We ran r²SCAN on the Cu-Co-Ni compound CuCo₆Ni₅ (P3m1) and found that its density of states within about 0.4 eV of the Fermi level is 0.851 states/eV per atom, its spin polarisation near the Fermi level is -66.57 % and its largest spin moment on one atom is 1.960 μB.
When the scandium indium nitride Sc₃InN₄ (I4/mmm) is calculated with LDA, the mean electron mass is 0.27 electron masses.
We ran PBE+D3(BJ) on In3GaSe2S2 (P3m1) (+1.5% biaxial strain in the (0001) plane) and found that its lattice constant a is 3.942 Å, its lattice constant c is 16.04 Å, its density is 4.894 g/cm³, its mean distance to the nearest neighbour is 2.569 Å, its shortest distance from S to its first shell of neighbours is 2.454 Å and its longest distance from S to its first shell of neighbours is 2.547 Å.
When the gold copper iodide AuCu₅I₆ (P3m1) is calculated with GGA-PBE (remark: doubtful: it includes the strain energy of another functional's geometry), the energy of formation is -0.10 eV per atom.
We ran AM05 on PdSi₃Ti₂V₂ (Pm) (+1% [001] uniaxial strain) and found that its density of states within about 0.2 eV of the Fermi level is 0.731 states/eV per atom.
When the barium titanium niobium oxide Ba₂TiNbO₆ (P4/mmm) is calculated with GGA-PBEsol, the volume is 13.0 Å³ per atom.
When barium titanium selenide (Amm2) is calculated with GGA-PBEsol, the computed band gap is 0.00 eV. In the lab, BaTiSe3 (P31c) shows a band gap of 0.2 eV (lowest absorption edge in polarised infrared transmission).
We ran PBE+U on the Eu-In-Ga compound EuInGa₂ (I4₁/amd) and found that its lattice constant a is 4.516 Å and its lattice constant c is 39.22 Å.